First-principles data

DFT-PBEsol gives the cubic Al3Ni(1 1 1) surface (Pm-3m, #221) (8.9 Å film) a workfunction of 4.21 eV. DFT-PBEsol gives Ru2GeSi (P4/mmm) a cell volume per atom of 12.9 Å³/atom. DFT (r2SCAN) predicts that neutral Ni on the Al site (Ni_Al) in trigonal NiCuAl (P3m1, #156) (27-atom cell) (remark: doubtful: the average over energy may be far from the value at the Fermi level itself, and can even change the other way) has a density of electronic states g(E) within roughly 0.4 eV on either side of the Fermi level of 0.586 states/eV per atom. DFT-PBE gives ZrTiMoSi6 (P2) a density of electronic states g(E) within roughly 0.4 eV on either side of the Fermi level of 0.295 states/eV per atom. DFT-PBE gives monoclinic Hf2ZrTiO8 (Pm, #6) an a of 5.410 Å, a unit cell dimension b of 3.455 Å and a length of lattice vector c of 7.624 Å. DFT (r2SCAN) gives neutral Si on the vanadium site (Si_V) in cubic V3Si (32-atom cell, Si-rich) (remark: doubtful: it includes the strain energy of another functional's geometry) a formation energy E_f of -0.74 eV. RPBE gives a 2D slab of ordered Sn0.5Ge0.5Te (remark: doubtful) an ionization potential of 3.92 eV. DFT (LDA) gives a neutral vacant Fe site (Va_Fe) (next to 12 Fe) in hexagonal MnFe3 (P-6m2, #187) (36-atom cell, Mn-rich) a formation energy E_f of 2.54 eV. PBE+D3(BJ) gives orthorhombic Cs2CdClF3 (Immm, #71) a harmonic average of the effective mass of holes over crystal directions of 0.901 m_e and a Γ-point frequency of the computational cell's topmost phonon branch of 331.2 cm-1. DFT (LDA) gives a neutral B self-interstitial (B_i) in hexagonal BN (P-6m2, #187) (36-atom cell) (remark: doubtful) a calculated widest DOS gap near the Fermi level E_F of 0.909 eV. As measured, undoped BN (P-6m2) has an optical gap of 6.04 eV (deep-UV cryogenic micro-photoluminescence of the exciton). DFT-PBEsol gives a neutral O vacancy (site 3 of 6) in MgCdZn4O6 (P3m1) (36-atom cell, from the pure elements) a formation energy E_f of 3.89 eV. DFT (r2SCAN) gives the tetragonal LaNi2P2(1 0 0) surface (I4/mmm, #139) (8.0 Å film) a density of electronic states g(E) within roughly 0.2 eV on either side of the Fermi level of 0.649 states/eV per atom. SevenNet-0 (machine-learned potential) predicts that rhombohedral MgCd2Zn3O6 (R3, #146) has a bulk elastic modulus of 112 GPa. AM05 predicts that a (001)-oriented slab of CuAuSn (about 13 Å thick, with Sb for the outermost Sn) has a workfunction of 4.49 eV. DFT (r2SCAN) gives Ge substituting for P (site 8 of 8) in In3Al5P8 (Cm) (1 in 16) (remark: doubtful) a net spin magnetic moment per cell of 0.333 Bohr magnetons and a maximum local spin moment of 0.059 Bohr magnetons. DFT-PBE predicts that the orthorhombic TaNb2C3(0 0 1) surface (Immm, #71) (9.5 Å film) has a workfunction of 3.77 eV. DFT-PBE gives a neutral vacant Ti site (Va_Ti) in orthorhombic PbCaTi2O6 (Pmm2, #25) (30-atom cell) (remark: doubtful) a calculated widest DOS gap near the Fermi level E_F of 1.151 eV. DFT-PBEsol predicts that Nb on the Ti site (Nb_Ti) in orthorhombic ordered Zr0.5Ti0.5O2 (Pmma, #51) (12.5% Nb) has a calculated widest DOS gap near the Fermi level E_F of 2.199 eV and a calculated occupied-unoccupied gap of 0.000 eV. When undoped Zr0.5Ti0.5O2 (alloy, Pbcn) is measured, the band gap is 3.65 eV (diffuse reflectance at room temperature). PBEsol+D3 gives the monoclinic ordered Ge0.5Si0.5O2(0 0 1) surface (P21/c, #14) (7.0 Å film) an EA of 4.24 eV. DFT-PBEsol gives cubic ordered CsBr0.75Cl0.25 (Im-3m, #229) an enthalpy of formation of -1.92 eV per atom. DFT (LDA) predicts that the C54 TiGe2(1 0 0) surface (3.7 Å film) has a density of electronic states g(E) within roughly 0.2 eV on either side of the Fermi level of 0.814 states/eV per atom. DFT (LDA) gives As substituting for Te (site 2 of 4) in MoTe2 (P21/m) (12.5% As) a density of electronic states g(E) within roughly 0.4 eV on either side of the Fermi level of 0.398 states/eV per atom. PBE+SOC gives the β-Sn(1 0 0) surface (11.6 Å film) a density of electronic states g(E) within roughly 0.2 eV on either side of the Fermi level of 0.529 states/eV per atom. PBE+D3(BJ) gives the (010) surface of Al4P3As (Cm) (9.8 Å film) (remark: doubtful: it includes the strain energy of another functional's geometry) a surface energy σ of 1.16 J m-2. MACE-MPA-0 (machine-learned potential) predicts that the rhombohedral Ti2PtNiGe2(11-20) surface (R3m, #160) (8.1 Å film) has a surface energy σ of 1.66 J m-2. PET-MAD-S 1.6 (machine-learned potential) gives rhombohedral Pd2AuCu3Sn6 (R3, #146) a bulk elastic modulus of 88 GPa. HSE06@PBE predicts that a (010)-oriented slab of InI (about 12 Å thick, with K for the outermost In) has an ionization potential of 3.71 eV. DFT (r2SCAN) predicts that a 2D slab of alpha-GeS (3 layers) (remark: doubtful) has a harmonic average of the effective mass of holes over crystal directions of 0.436 m_e. r²SCAN+D3(BJ)-ATM predicts that P on the C site (P_C) (next to 2 Hf and 4 Ta) in cubic HfTa3C4 (Pm-3m, #221) (1 in 16) (remark: doubtful) has a ΔE_sub of 1.80 eV. revPBE+D3(BJ) predicts that the tetragonal Bi2O2Se(1 0 1) surface (I4/mmm, #139) (11.1 Å film) has an EA of 2.85 eV. PBE+D3(BJ) gives monoclinic BiSb3Se4Te2 (Pm, #6) (remark: doubtful: the gap is so narrow that the bands may be inverted) a conduction-band effective mass of 0.12 m_e. PBEsol0 gives Cd on the In site (Cd_In) in hexagonal ScInO3 (P63/mmc, #194) (1 in 6) a calculated occupied-unoccupied gap of 0.000 eV, a net spin magnetic moment per cell of 1 Bohr magnetons and a maximum local spin moment of 0.129 Bohr magnetons.